## S2 Se2 Te2 Zr3 in Cm, no. 8
DFT (r2SCAN) results
remark: doubtful: it includes the strain energy of another functional's geometry
energy of mixing from Zr3S4Se2 and Zr3Te4Se2 in the Cm structure: 10.15 meV/atom

## gallium vanadate in Cmcm, no. 63
vdW-DF-C09 results
volume: 11.5 Å³ per atom

## Cu1 La1 Ni1 Zn1 in R3m, no. 160
DFT (LDA) results
density of states within about 0.2 eV of the Fermi level: 0.705 states/eV per atom
mean Fermi velocity: 4.040 10⁵ m/s

## KAgCl2 in R-3m
hybrid DFT (HSE06) results
theoretical band gap: 4.94 eV

## Hg6 Mg1 Te7 in R3m, no. 160, +0.8% uniaxial strain along [0001]
DFT (r2SCAN) results
mean transverse strain: -0.217 %

## S3 Sn2 Sr1 in P-3m1, no. 164
hybrid DFT (HSE06) results
theoretical smallest direct gap: 1.000 eV

## BaPtZn2 in R-3m
TM results
formation energy: -0.42 eV per atom

## Mo2GaC MAX phase in P63/mmc, +2% biaxial strain in the (0001) plane
DFT (LDA) results
lowest optical phonon at the zone centre (negative if imaginary): 88.68 cm⁻¹

## AuCu in I41/amd
MACE-MPA-0 (machine-learned potential) results
formation energy: -0.03 eV per atom
lab value: AuCu (P4/mmm): formation enthalpy -18 kJ/mol (320 K)

## Cu3 In1 O6 Sc2 in C2/m, no. 12
DFT-PBEsol results
remark: doubtful: it relaxed to a cell whose proportions differ from the given one's by over 8%
longitudinal speed of sound in a polycrystal: 6.109 km/s
transverse speed of sound in a polycrystal: 2.767 km/s
elastic Debye temperature: 395.0 K

## Ni5 Sb1 Te2 in I4/mmm, no. 139, at 8 GPa
rVV10 results
density of states within about 0.2 eV of the Fermi level: 0.739 states/eV per atom

## magnesium selenate in I-4, no. 82
HSE06+BSE results
binding energy of the lowest direct exciton: 3.064 eV
energy of the lowest bright exciton: 4.535 eV
refractive index at 589 nm with excitons: 1.560

## B2 Ca1 Hf1 O6 in R-3c, no. 167
DFT (r2SCAN) results
theoretical smallest direct gap: 5.745 eV

## SnGe4Se4Te in R3m
DFT-PBEsol results
formation energy: -0.24 eV per atom

## LiAuF4 in I4/mcm
hybrid DFT (HSE06) results
formation energy: -1.74 eV per atom

## Co4 Fe3 Ge1 in P4/mmm, no. 123
hybrid DFT (HSE06) results
theoretical band gap: 0.00 eV